First-principles data

## Rb₂Sc₆Te₉ (space group P6₃/mcm)
r2SCAN+rVV10 results
ΔEf: -1.44 eV atom⁻¹

## CoRhGa₂ (space group Fm3̄m)
DFT-r2SCAN results
total magnetic moment per atom: 0.00 μB per atom

## Cs2Cd3S4 (space group P42/mcm)
r2SCAN+rVV10 results
ΔEf: -1.02 eV atom⁻¹

## BaCaSiO₄ (space group Pnma), (100) surface plane
DFT-r2SCAN results
ionization potential (IP): 3.71 eV

## Ba₂PdAl₂Si₃S₁₂ (space group I4/mcm)
DFT-r2SCAN results
ΔEf: -1.24 eV atom⁻¹

## Ba₂Hf₃O₈ (space group C2/m)
DFT-r2SCAN results
calculated VBM–CBM gap: 4.68 eV

## VW₈In (space group I4/mmm)
DFT-r2SCAN results
total magnetic moment per atom: 0.00 μB per atom

## HgCdTeSe (space group R3m)
HSE06+D3 results
ΔEf: -0.40 eV atom⁻¹

## TlTaO4 (space group P2/c)
DFT-r2SCAN results
density: 9.69 g cm⁻³
decomposition energy ΔEd (compound minus competing phases): -27 meV per atom
E_coh: 5.72 eV atom⁻¹

## ZrNiH₃ (space group Cmcm), (010) surface plane
DFT-r2SCAN results
r2SCAN E_ads(H₂, molecular): -0.28 eV

## Na₂ScSbSe₄ (space group R3̄m)
a fit to the RPA's screening (on r2SCAN's bands) results
inverse screening radius: 1.17 Å⁻¹

## Ti₂Nb₄N₃I₂Cl₄ (space group C2/m)
r2SCAN+D4 results
ΔEf: -1.35 eV atom⁻¹

## La₃As₂Se (space group Immm)
DFT-r2SCAN results
ΔEf: -2.04 eV atom⁻¹

## beta-ZrMo₂O₈
DFT-HSE06 results
calculated Eg (direct): 4.53 eV
calculated E_gap with SO coupling: 4.40 eV
density: 4.74 g cm⁻³
decomposition energy ΔEd (compound minus competing phases): 38 meV per atom
measured: density 4.771 g/cm³ (monoclinic, powder, X-ray density, X-ray diffraction)

## Hf₇Nb₂N₉ (space group Fm3̄m)
DFT-PBEsol results
modulus of rigidity (G): 155 GPa
Young's modulus E: 395 GPa

## RhSiTe (space group Pbca)
r2SCAN+rVV10 results
ΔEf: -0.57 eV atom⁻¹

## MnRuRh2GaSi (space group P3m1)
DFT-r2SCAN results
volume: 13.2 Å³/atom

## Sc₂AsP (space group P4/nmm), (110) surface plane
DFT-r2SCAN results
workfunction: 4.32 eV

## B20 RhSi, pH: 7
a Pourbaix diagram (r2SCAN, with tabulated energies of ions and oxides) results
thermodynamic driving force for aqueous decomposition at pH 7 and a potential of 0 V: 1.23 eV atom⁻¹
atomic fraction lost to dissolution or gas evolution at pH 7 and 0 V (excluding O and H): 50 %
volume ratio of oxygen-containing solid products to the parent phase at pH 7 and 0 V: 0.0

## Lu₂ScAlO₆ (space group P2₁/c)
r2SCAN0 results
calculated Eg (direct): 7.84 eV
density: 7.99 g cm⁻³
decomposition energy ΔEd (compound minus competing phases): 38 meV per atom

## TaV2O6 (space group P42/mnm)
DFT-r2SCAN results
density: 6.64 g cm⁻³
decomposition energy ΔEd (compound minus competing phases): 8 meV per atom
E_coh: 6.65 eV atom⁻¹
Fermi-level density of states: 0.33 per eV per atom

## CuSbTe (space group P-3m1), (0001) surface
DFT-r2SCAN results
surface energy σ: 0.30 J m⁻²

## Sr₃Ga₃Ge₂TaO₁₄ (space group P321)
r2SCAN+U, at the ground state's structure results
estimated depth of the Ce³⁺ 5d level below the conduction band edge: -0.08 eV

## A15 Nb₃Ge, (221) surface plane
DFT-r2SCAN results
workfunction: 3.81 eV

## LuAl23B48 (space group P6/mmm)
DFT-r2SCAN results
total magnetic moment per atom: 0.00 μB per atom

## La₃Pt₄ (space group Immm)
DFT-r2SCAN results
ΔEf: -1.22 eV atom⁻¹

## Au5Bi2Sb4 (space group P-3m1)
DFT (LDA) results
ΔEf: -0.05 eV atom⁻¹

## Y₃MgNi₂Bi₄ (space group R3m)
HSE06+D3 results
volume: 23.9 Å³/atom

## La2InH2 (space group I4/mmm)
r2SCAN+rVV10 results
volume: 21.1 Å³/atom

## Pd₂AuCd (space group P4/mmm)
DFT-r2SCAN results
ΔEf: -0.35 eV atom⁻¹

## Nd₂MgGe₂ (space group P4/mbm)
DFT-r2SCAN results
density: 6.21 g cm⁻³
decomposition energy ΔEd (compound minus competing phases): -30 meV per atom
Fermi-level density of states: 0.33 per eV per atom

## CaCuBi (space group P6₃/mmc)
r2SCAN+rVV10 results
density: 7.10 g cm⁻³
decomposition energy ΔEd (compound minus competing phases): 53 meV per atom
E_coh: 3.54 eV atom⁻¹
Fermi-level density of states: 0.03 per eV per atom